{"compound": "tetragonal Y₂AgZn₄Ga₃", "space_group": "P4̄m2", "method": "DFT-HSE06", "calculated band gap [eV]": 0.00}
{"compound": "orthorhombic TiTaCu₅Pt", "space_group": "Pmm2", "method": "DFT-r2SCAN", "longest distance from Ta to its first shell of neighbours [Å]": 2.744}
{"compound": "trigonal CsMnFeCl₆", "space_group": "P312", "method": "DFT-r2SCAN", "remark": "not the ground state", "magnetic moment [μB per atom]": 1.10}
{"compound": "tetragonal Ti₄MnCu", "space_group": "P4/mmm", "method": "PET-OMat-S (machine-learned potential)", "remark": "without LO-TO splitting", "highest zone-center phonon [cm⁻¹]": 291}
{"compound": "γ-trititanium pentoxide", "method": "MACE-MPA-0 (machine-learned potential)", "formation energy [eV per atom]": -3.10, "experiment": "Ti3O5 (monoclinic, C2/m): formation enthalpy -2461 kJ/mol (298 K)"}
{"compound": "cubic NaSrGeNbO₆", "space_group": "F4̄3m", "method": "BEEF-vdW", "bulk modulus [GPa]": 170}
{"compound": "LaFe2Pb", "space_group": "P63/mmc", "method": "DFT (LDA)", "formation energy [eV per atom]": 0.12}
{"compound": "AgAlSnTe4", "space_group": "I-4", "method": "MACE-MPA-0 (machine-learned potential)", "remark": "without LO-TO splitting", "highest zone-center phonon [cm⁻¹]": 281}
{"compound": "trigonal Fe₇Ni₂", "space_group": "P3̄m1", "method": "DFT-PBEsol", "density [g/cm³]": 8.455, "mean distance to the nearest neighbour [Å]": 2.419, "lattice constant a [Å]": 3.981, "lattice constant c [Å]": 7.274, "mean distance from the Ni site to its 8 nearest neighbours [Å]": 2.436}
{"compound": "tetragonal Sr₂GaNbO₆", "space_group": "I4/m", "method": "DFT-HSE06", "lattice constant a [Å]": 5.559, "lattice constant c [Å]": 7.914, "density [g/cm³]": 5.891, "mean distance to the nearest neighbour [Å]": 2.107, "experiment": "a = 5.575 Å (X-ray powder diffraction)"}
{"compound": "triclinic NiGeO₂", "space_group": "P1", "system": "at 2 gigapascals", "method": "DFT-HSE06", "calculated smallest direct gap [eV]": 0.925}
{"compound": "trigonal ZnSnCl₆", "space_group": "P312", "method": "DFT-PBEsol", "volume [Å³ per atom]": 22.2}
{"compound": "orthorhombic titanium monoselenide", "space_group": "Pnma", "method": "DFT-r2SCAN", "longest distance from Se to its first shell of neighbours [Å]": 2.789}
{"compound": "cubic NbCo₇", "space_group": "Fm3̄m", "method": "OFR2", "remark": "doubtful: it includes the strain energy of another functional's geometry", "formation energy [eV per atom]": 0.02}
{"compound": "monoclinic Li₂UO₃", "space_group": "C2/m", "method": "rMS-RPBEl", "remark": "doubtful", "density of states within about 0.4 eV of the Fermi level [states/eV per atom]": 0.509, "spin polarisation near the Fermi level [%]": 99.69}
{"compound": "Ti5In3", "space_group": "Cmmm", "method": "PET-OMat-S (machine-learned potential)", "volume [Å³ per atom]": 18.8}